Simulation summary

crystal & symmetry & system & functional & remark & result & expt. \\
\hline
GaInN2 & P3m1 & - & GW (G₀W₀@PBE) & - & calculated smallest direct gap 0.902 eV & In0.5Ga0.5N (alloy, wurtzite, P63mc): band gap 1.75 eV (film, 295 K, optical absorption) \\
cubic silver oxide & - & - & PBE+D3 & doubtful & elastic constant C11 69.13 GPa; elastic constant C12 70.19 GPa; elastic constant C44 2.35 GPa & - \\
AlAsGaN & P3m1, #156 & - & DFT (PBEsol) & - & density 4.799 g/cm³; mean distance to the nearest neighbour 2.084 Å; lattice constant a 3.520 Å; lattice constant c 5.985 Å; mean distance from the As site to its 4 nearest neighbours 2.363 Å & - \\
GaIn3O6 & R3, #146 & +1.2% shear strain between [0001] and [11-20] & HSE06@PBE & - & calculated band gap 2.6 eV & - \\
Se4SnW & P-6m2, #187 & +2.4% biaxial strain in the (0001) plane & LAK & - & density of states within about 0.2 eV of the Fermi level 0.111 states/eV per atom & - \\
GeN8Si5 & I-4, #82 & +1.5% biaxial strain in the (100) plane & r2SCAN meta-GGA & - & lowest optical phonon at the zone centre (negative if imaginary) 233.1 cm⁻¹; mean electronic relative permittivity 4.557; long-wavelength refractive index (mean over directions) 2.135 & - \\
Ag2Si2Sr & I4/mmm, #139 & +3% biaxial strain in the (001) plane & PET-MAD-S 1.6 (machine-learned potential) & without LO-TO splitting & highest zone-center phonon frequency 405 cm-1 & - \\
Ga2NP & P3m1, #156 & on the lattice of Al2NP & DFT (PBEsol) & - & bulk modulus 132 GPa & - \\
cubic strontium titanate & - & +2.4% biaxial strain in the (110) plane & rigid-ion Morse (force field) & without LO-TO splitting & highest zone-center phonon frequency 686 cm-1 & unstrained SrTiO3 (cubic perovskite, Pm-3m): highest zone-centre phonon 546 cm⁻¹ (earlier experimental reports) \\
rammelsbergite (nickel diarsenide) & Pnnm, #58 & +2.4% biaxial strain in the (001) plane & DFT (PBE) & - & calculated band gap 0.0 eV & unstrained NiAs2 (β, rammelsbergite, marcasite type, Pnnm): band gap 0.05 eV (ceramic, thermal gap, approximate, from data at 400-500 K, resistivity vs temperature) \\
rhombohedral tungsten disulfide & - & - & DFT-LDA & - & calculated smallest direct gap 1.901 eV & smallest direct gap 2.06 eV (3R, 77 K, A exciton transition energy, exciton binding not added) \\
GeSi & R-3m, #166 & -1.5% biaxial strain in the (11-20) plane & DFT-LDA & - & volume 20 Å³/atom & - \\
GaLuO3 & P6_3/mmc, #194 & -1.6% biaxial strain in the (11-20) plane & DFT (PBE) & - & volume 12 Å³/atom & - \\
CdMgO8W2 & P2, #3 & - & r2SCAN meta-GGA & doubtful & hole mass (harmonic mean over directions) 2.340 m_e & - \\
ScGaN2 & R-3m & on the lattice of ScInN2 & DFT (PBE) & - & mean distance to the nearest neighbour 2.296 Å; mean distance from the Ga site to its 6 nearest neighbours 2.288 Å & - \\
O9Pb3Ti2Zr & P4mm, #99 & - & DFT-LDA & - & hole mass (harmonic mean over directions) 0.478 m_e & - \\
η-Cu2In & P63/mmc & - & optB88-vdW & doubtful: it includes the strain energy of another functional's geometry & formation energy 0.1 eV/atom & formation enthalpy -24 kJ/mol, or -0.0829 eV/atom (η) \\
barium monosilicide (BaSi) & Cmcm, #63 & - & DFT-LDA & - & density of states within about 0.2 eV of the Fermi level 0.353 states/eV per atom & - \\
Al3As2P & P3m1, #156 & - & HSE06 hybrid DFT & - & calculated band gap 2.1 eV & - \\
MnNiF4 & Cmmm & -0.8% uniaxial strain along [100] & DFT (PBEsol) & - & longest distance from Ni to its first shell of neighbours 2.033 Å; mean transverse strain 0.160 % & - \\
Al2AsP & P-4m2, #115 & +1.5% shear strain between [100] and [001] & DFT (PBE) & - & energy relative to the unstrained cell 0.865 meV/atom; shear stress 0.835 GPa & - \\
GeSeSnTe & R3m, #160 & - & DFT (PBEsol) & - & lattice constant a 4.177 Å; lattice constant c 20.87 Å; density 6.284 g/cm³; mean distance to the nearest neighbour 2.850 Å; shortest distance from Ge to its first shell of neighbours 2.851 Å; longest distance from Ge to its first shell of neighbours 2.975 Å & - \\
O6SnTiZn2 & R3, #146 & on the lattice of Cd2TiSnO6 & DFT (PBEsol) & - & mean electron effective mass 0.33 m_e & - \\
cubic scandium nitride & - & +2.25% shear strain between [110] and [001] & PW91 & - & lowest optical phonon at the zone centre (negative if imaginary) 283.8 cm⁻¹ & - \\
Ga4As3P & Cm & -1% biaxial strain in the (001) plane & DFT-LDA & - & volume 21 Å³/atom & - \\
hexagonal niobium diboride & - & -1.2% biaxial strain in the (0001) plane & PET-OMAD-S (machine-learned potential) & - & volume 9 Å³/atom & - \\
MnO4Ti & Pmn2_1, #31 & - & DFT (PBEsol) & not the ground state & lattice constant a 2.901 Å; lattice constant b 9.182 Å; lattice constant c 4.748 Å; density 4.380 g/cm³; mean distance to the nearest neighbour 1.905 Å & - \\
CNb3P3Ta & R3m, #160 & - & DFT (PBE) & - & density 7.793 g/cm³; mean distance to the nearest neighbour 2.416 Å; lattice constant a 3.358 Å; lattice constant c 36.97 Å; mean distance from the P site to its 6 nearest neighbours 2.568 Å & - \\
BaHfO2F2 & R3m & at 1.5 GPa & HSE06@PBE & - & calculated smallest direct gap 6.418 eV & - \\
CrN2Zr & P-6m2, #187 & - & DFT (PBE) & doubtful & volume 11 Å³/atom & - \\
S2SeTi3 & P-6m2, #187 & +1% uniaxial strain along [0001], other dimensions held & DFT (PBEsol) & doubtful & density of states within about 0.2 eV of the Fermi level 0.222 states/eV per atom & - \\
PbZrO3 & Amm2 & -3% biaxial strain in the (001) plane, other dimensions held & DFT (PBE) & - & mean electron effective mass 0.34 m_e & - \\